First-principles data

1. RuAg2CO2F6 (space group P-1): r²SCANh volume 16.4 Å³/atom
2. AlSnN (space group P3m1): r²SCAN+rVV10 volume 15.8 Å³/atom
3. TaB6 (space group P3m1): r²SCAN volume 8.6 Å³/atom
4. thortveitite (Sc2Si2O7) (space group C2/m): r²SCAN volume 11.5 Å³/atom; vs expt.: volume 11.47 Å³/atom (diffraction)
5. MoCoNiS4 (space group P-4m2): r²SCAN+rVV10 volume 15.4 Å³/atom
6. TiSeF8 (space group P-1), non-spin-polarized: r²SCAN+rVV10 volume 13.8 Å³/atom
7. Mn2NiPtSi2 (space group Pmc21): r²SCAN volume 13.2 Å³/atom
8. La5YGe4 (space group P1): r²SCAN volume 29.8 Å³/atom
9. MoY3N5 (space group Pnma): r²SCAN volume 15.2 Å³/atom
10. TiNbCrMnNi (space group Cm): r²SCAN volume 14.2 Å³/atom
11. YBaGe2 (space group P4/mmm): r²SCAN volume 29.1 Å³/atom
12. Sc2Zn2S5 (space group P21/c): r²SCAN+rVV10 volume 19.6 Å³/atom